First-principles data

formula, symmetry, experimental value, theory, remark, highest Γ-point phonon frequency [cm^-1]
monoclinic Ag2 Cu1 Fe1 O4, P2/m, -, r2SCAN+U, without LO-TO splitting, 613
CsCl-type CsBr, Pm-3m, highest zone-centre phonon = 76.39 cm⁻¹ (measured phonon dispersion), r2SCAN+rVV10, without LO-TO splitting, 79
monoclinic Bi1 Br1 Cd1 S2, C2/m, -, r²SCAN, without LO-TO splitting, 303
cubic Cs8 Ga5 H15, Fd-3, -, r²SCAN, has imaginary modes; without LO-TO splitting, 1677
trigonal Ir1 La1 O6 Y1, P-31c, -, r²SCAN, without LO-TO splitting, 716
Bi2InO4F, C2/m, -, r²SCAN, without LO-TO splitting, 516
tetragonal La1 Li1 O4 Ti1, P4/nmm, -, r²SCAN, without LO-TO splitting, 857
rhombohedral Ba6 N2 Te3, R-3c, -, r2SCAN+rVV10, without LO-TO splitting, 387
tetragonal ordered Cd0.75Zn0.25Te, I-42m, -, r2SCAN+rVV10, without LO-TO splitting, 175
tetragonal Ge1 In2 Te4, I-42m, -, r2SCAN+rVV10, has imaginary modes; without LO-TO splitting, 174
tetragonal O9 S2 Sb2, P41212, -, r²SCAN, without LO-TO splitting, 1183
rhombohedral Ir1 O6 Sr3 Y1, R-3c, -, r²SCAN, without LO-TO splitting, 587
triclinic C8H6O6Pb, P-1, -, r2SCAN+rVV10, without LO-TO splitting, 3369
KHo2CuSe4, Cmcm, -, r2SCAN+rVV10, without LO-TO splitting, 215
orthorhombic Cl1 Mn1 S2 Sb1, Pnma, -, r2SCAN+rVV10, without LO-TO splitting, 337
Ca4GeN4, P21/c, -, r²SCAN, without LO-TO splitting, 687
hexagonal Hf1 Ni2 Sb1, P63/mmc, -, r²SCAN, without LO-TO splitting, 236
neighborite (NaMgF3), -, -, r²SCAN, without LO-TO splitting, 500
monoclinic Se3 Sr2, C2/c, -, r2SCAN+rVV10, without LO-TO splitting, 217
Ho2Cu(SO4)2(TeO3)2, P-1, -, r²SCAN, without LO-TO splitting, 1188
Nb2Ru3Si2, R3m, -, r²SCAN, without LO-TO splitting, 325
orthorhombic Ba2 Cu2 O5, Pna21, -, r²SCAN, without LO-TO splitting, 674
rhombohedral Pa1 S8 Sc3 Tl3, R-3m, -, r2SCAN+rVV10, without LO-TO splitting, 304
orthorhombic Pt3 Rb2 S4, Fmmm, -, r2SCAN+rVV10, without LO-TO splitting, 392